Calculated properties

Compound  Symmetry  measured  Method  Result
AgCrSe2  R3m  saturation moment per atom 0.7 μB (hexagonal delafossite-type, polar R3m, single crystal, in a saturating field, pulsed-field magnetization)  r²SCAN+rVV10  magnetic moment 0.00 μB per atom
BiPtTe  P213, No. 198  -  PBEsol with the coupling to phonons  Sommerfeld coefficient γ 5.10 mJ/(mol K²)